{"formula": "InAlPAs", "sg": "P3m1, trigonal", "xc": "RPBE", "atomic volume [Å³/atom]": 25.5}
{"formula": "delafossite AgAlO2", "sg": "R-3m, rhombohedral", "case": "uniaxially strained by -1.2% along [0001]", "xc": "GGA-PBEsol", "length of lattice vector a [angstrom]": 2.889, "unit-cell edge length c [angstrom]": 18.05, "density ρ [g/cc]": 6.370, "mean nearest-neighbour distance [angstrom]": 1.954, "minimum distance from Al to its nearest neighbors [angstrom]": 1.916, "longest Al–X distance (X = first-shell neighbor) [angstrom]": 1.916, "observed": "unstrained AgAlO2 (3-layer polytype, R-3m): a = 2.89, c = 18.27 Å (powder)"}
{"formula": "MgCdCr4Se8", "sg": "F-43m", "case": "no spin", "xc": "GGA-PBEsol", "energy referenced to the state obtained from a ferromagnetic (FM) initial guess [meV per Cr atom]": 871.1}
{"formula": "wurtzite InN", "case": "uniaxially strained by +3% along [0001]", "xc": "HSE", "calculated Eg [eV]": 0.22, "observed": "unstrained InN (P63mc): band gap 0.7 eV (approximate)"}
{"formula": "ZnNiSi2O6", "sg": "C2/c, monoclinic", "xc": "GGA-PBE", "average Zn-site bond length (8 nearest neighbors) [angstrom]": 2.496}
{"formula": "Fe5Zn3Cr4O16", "sg": "C222", "xc": "r²SCAN", "highest spin moment of any atom [μ_B]": 4.100}
{"formula": "chloromagnesite (MgCl2)", "case": "ε_biax = -1.2% in the (0001) plane", "xc": "MACE-MPA-0+D3(BJ) (machine-learned potential)", "atomic volume [Å³/atom]": 21.5, "observed": "unstrained MgCl2 (R-3m): volume 21.88 Å³/atom (diffraction)"}
{"formula": "Ge3Si3N8", "sg": "Pm, monoclinic", "case": "ε_biax = -2% in the (001) plane", "xc": "mBJ", "remark": "doubtful", "hole effective mass mh* harmonically averaged over directions [m0]": 6.223}